Simulation summary

We ran GGA-PBE on indium gallium aluminum arsenide (InGaAlAs3) [P3m1] (remark: doubtful: the gap is so narrow that the bands may be inverted) and found that its directionally averaged hole effective mass (harmonic mean) is 0.076 m0.
When ruthenium lead germanide (Ru6PbGe) [P-6m2] is calculated with GGA-PBE (remark: doubtful), the crystallographic density Dx is 12.17 g cm⁻³.
Measurements on ZrO2 (P21/c) find a = 5.147, b = 5.204, c = 5.313 Å (X-ray powder diffraction, on the paper's own axes) and a density of 5.68 g/cm³ (α, monoclinic, 293 K). We ran GGA-PBEsol on monoclinic ZrO2 [P21/c] and found that its lattice constant a is 5.128 Å, its length of lattice vector b is 5.213 Å, its lattice parameter c is 5.295 Å, its crystallographic density Dx is 5.865 g cm⁻³, its average nearest-neighbour interatomic distance is 2.083 Å and its lattice parameter β (conventional cell) is 99.61 deg.
When NbSSe [R3m] is calculated with r²SCAN+rVV10, the ΔHf is -1.10 eV atom⁻¹.
Measurements on unstrained BaAlBO3F2 (P-62c) find an optical gap of 7.52 eV (UV absorption edge). When BaAlBO3F2 [P-62c] ((0001)-plane biaxial strain: -1.5%) is calculated with PBE0@PBE, the calculated minimum direct band gap is 9.279 eV.
When InAlSb2 [Ima2] is calculated with PET-OMat-S (machine-learned potential), the ΔHf is -0.11 eV atom⁻¹.
We ran r²SCAN on yttrium tantalum oxide (YTaO4) [P-4m2] (remark: doubtful) and found that its electron effective mass is 0.73 m0.
We ran GGA-PBE on LaNbC2 [P4/mmm] and found that its lowest zone-centre optic mode frequency (negative when imaginary) is -452.7 1/cm.